Computed values

With r2SCAN, we obtain for a vanadium-for-nickel substitution in NiLaO3 (space group R-3c) (sublattice concentration 1/8) an a-axis length of 5.491 Å, a unit-cell edge length c of 13.15 Å, an average nearest-neighbor distance at the 6-coordinate dopant site of 1.871 Å and a volume change per atom of 1.587 %. With r2SCAN, we obtain for V substituting for Cu in 3R β-CuCNS (space group R3m) (6.25% V) an a-axis length of 3.790 Å, a unit-cell edge length c of 16.46 Å, a ⟨d_NN⟩ at the dopant site of 1.973 Å and a volume change per atom of 0.615 %. With r2SCAN, we obtain for an indium-for-gold substitution in Au4Ti (space group C2/m) (sublattice concentration 1/24) an a-axis length of 9.238 Å, a lattice constant b of 4.044 Å, a unit-cell edge length c of 6.493 Å, an average nearest-neighbor distance at the 12-coordinate dopant site of 2.918 Å and a volume change per atom of 0.961 %. Calculations on CsCl-type CsH (space group Pm-3m) with r2SCAN yield an a-axis length of 3.819 Å, a density of 3.992 g/cm³, a mean nearest-neighbor separation of 3.308 Å and a shortest interatomic distance d_min of 3.308 Å. As measured, it has a = 3.82 Å (powder, 100 K). As measured, CsH (cubic, Fm-3m) has a density of 3.41 g/cm³. Calculations on a zinc-for-platinum substitution (site 1 of 2) in Pt4RhV5 (space group P4/mmm) (with 25% zinc) with r2SCAN yield an a-axis length of 2.687 Å, a unit-cell edge length c of 19.07 Å, an average nearest-neighbor distance at the 12-coordinate dopant site of 2.678 Å and a volume change per atom of -0.797 %. Calculations on a sodium-for-niobium substitution in niobium monosulfide (NbS) (space group P-3m1) (sublattice concentration 1/18) with r2SCAN yield an a-axis length of 3.326 Å, a unit-cell edge length c of 6.612 Å, an average nearest-neighbor distance at the 6-coordinate dopant site of 2.587 Å and a volume change per atom of 1.462 %. Calculations on O substituting for B in Mn5B2Ge (space group Fmmm) (1 in 8) with r2SCAN yield an a-axis length of 7.964 Å, a lattice constant b of 8.225 Å, a unit-cell edge length c of 10.68 Å, an average nearest-neighbor distance at the 9-coordinate dopant site of 2.354 Å and a volume change per atom of 2.011 %. Calculations on an aluminum-for-niobium substitution in L12 Ru3Nb (with 12.5% aluminum) with r2SCAN yield an a-axis length of 3.863 Å, an average nearest-neighbor distance at the 12-coordinate dopant site of 2.693 Å and a volume change per atom of -0.632 %. With HSE06, we obtain for a bromine-for-chlorine substitution (site 2 of 2) in Fr2AsCl5 (space group I4mm) (sublattice concentration 1/20) an a-axis length of 7.987 Å, a unit-cell edge length c of 9.687 Å, a ⟨d_NN⟩ at the dopant site of 2.673 Å and a volume change per atom of 0.843 %. With r2SCAN, we obtain for SrMgPd4Sn2 (space group R-3m) an a-axis length of 4.538 Å, a unit-cell edge length c of 27.01 Å, a density of 8.012 g/cm³, a mean nearest-neighbor separation of 2.724 Å and a shortest interatomic distance d_min of 2.543 Å. With r2SCAN, we obtain for Ag3Sc2 (space group I4/mmm) an a-axis length of 3.496 Å, a unit-cell edge length c of 15.67 Å, a density of 7.173 g/cm³, a mean nearest-neighbor separation of 2.908 Å and a shortest interatomic distance d_min of 2.883 Å. Calculations on a bismuth-for-selenium substitution in WSeTe (space group Pmmn) (sublattice concentration 1/8) with r2SCAN+rVV10 yield an a-axis length of 3.433 Å, a lattice constant b of 13.99 Å, a unit-cell edge length c of 5.936 Å, an average nearest-neighbor distance at the 3-coordinate dopant site of 2.861 Å and a volume change per atom of 1.635 %. Calculations on In2Cd3GeO8 (space group Cm) with PBEsol yield an a-axis length of 18.10 Å, a lattice constant b of 3.375 Å and a unit-cell edge length c of 6.222 Å. With r2SCAN, we obtain for SrPdZnGe2 (space group I-4m2) an a-axis length of 4.310 Å, a unit-cell edge length c of 10.64 Å, a density of 6.800 g/cm³, a mean nearest-neighbor separation of 2.708 Å and a shortest interatomic distance d_min of 2.558 Å. Calculations on Ga4CaSrO8 (space group Imm2) with HSE06 yield an a-axis length of 8.094 Å, a lattice constant b of 9.132 Å and a unit-cell edge length c of 5.160 Å. With r2SCAN, we obtain for a cadmium-for-gallium substitution (site 2 of 3) in AlGa2Ag3Se6 (space group I-4) (sublattice concentration 1/4) an a-axis length of 6.009 Å, a unit-cell edge length c of 33.52 Å, an average nearest-neighbor distance at the 4-coordinate dopant site of 2.631 Å and a volume change per atom of 1.727 %.